Simulation summary

- Ti5Al3C (P63/mcm): BEEF-vdW (remark: doubtful: it includes the strain energy of another functional's geometry) formation energy from the elements -0.44 eV/atom
- C12H11Cl3CoN6 (P-1), at 3 GPa: r2SCAN+D3(BJ) unit-cell edge length a 6.170 angstrom, b-axis lattice constant 9.524 angstrom, lattice constant c 11.81 angstrom, D_calc 2.020 g/cm3, mean NN distance 1.243 angstrom, shortest Cl–X distance (X in the first shell) 2.011 angstrom; vs experiment: C12H11Cl3CoN6 (P-1): a = 6.717, b = 9.674, c = 12.513 Å (single crystal, 100 K, single-crystal X-ray diffraction, on the paper's own axes)
- Zn6SSe2Te3 (No. 39): PBEsol formation energy from the elements -0.52 eV/atom
- C4H10N4Se2 (P-1), at 4 GPa: HSE06+D3 average volume per atom 8.8 Å^3/atom
- ordered Sn0.5Ge0.5 (No. 12), biaxially strained by -3.6% in the (010) plane: PBEsol computed E_gap 0.00 eV
- Mn4SnSb3 (manganese tin antimonide) (No. 187), UUD spin structure: LDA magnetization M 0.43 μB/atom
- CsCuF6 (cesium copper fluoride) (No. 148): PBEsol average volume per atom 16.1 Å^3/atom
- osmium(VI) fluoride (No. 148): r2SCAN magnetization M 0.29 μB/atom
- Lu2Bi4O9 (C2/m): HSE06 computed E_gap 1.94 eV
- TaSeS (No. 166): MS-B86bl near-Fermi-level density of states (DOS, window half-width ≈ 0.4 eV) 0.461 states/eV per atom
- α-perfluoromethane: LDA computed E_gap 9.06 eV
- γ-trigermanium tetranitride, biaxially strained by -2.4% in the (110) plane: HSE06 computed minimum direct energy gap 3.387 eV, median ħω of optical transitions 10.20 eV, mean in-plane stress σ∥ (positive = tensile) -15.99 GPa
- CdAlSbSe (No. 160): PBEsol lowest optical phonon frequency at Γ (imaginary shown as negative) 39.93 cm-1
- Sr2MgSn3 intermetallic (No. 8): r2SCAN computed E_gap 0.00 eV
- BiSe2 (C2/m), -0.75% biaxial strain in the (001) plane: PET-MAD-S 1.6+D3(BJ) (machine-learned potential) average volume per atom 27.5 Å^3/atom
- O3-NaCoO2 (R-3m), +0.5% uniaxial strain along [1-100]: PET-OMat-S (machine-learned potential) average volume per atom 9.6 Å^3/atom
- WV2Se4Te2 (No. 156), NM calculation: LDA (remark: doubtful: it includes the strain energy of another functional's geometry) energy relative to the ferromagnetically initialized configuration 5.29 meV per V atom
- MgZnSiAl2 (No. 107): r2SCAN (remark: doubtful) optical constant n at 193 nm 0.364
- C8H12S4 (No. 2), under 1.5 GPa: rVV10 average volume per atom 10.0 Å^3/atom
- Al5P2AsSb2 (P1): r2SCAN average volume per atom 24.2 Å^3/atom
- CrPtPdNi intermetallic (No. 10): PBEsol unit-cell edge length a 4.521 angstrom, b-axis lattice constant 2.690 angstrom, lattice constant c 4.646 angstrom, D_calc 12.87 g/cm3, mean NN distance 2.630 angstrom, β angle of the conventional unit cell 109.7 °
- tin sesquiselenide (No. 166): RPA@r2SCAN formation energy from the elements -0.39 eV/atom
- ScBiO4 (scandium bismuth oxide) (No. 65), under 2 GPa: GLLB-SC electron effective mass m* 0.33 mₑ
- 36H-carborundum (No. 156), biaxially strained by -0.75% in the (0001) plane: PBEsol average volume per atom 10.2 Å^3/atom; vs experiment: unstrained SiC (P3m1): volume 10.33 Å³/atom (diffraction)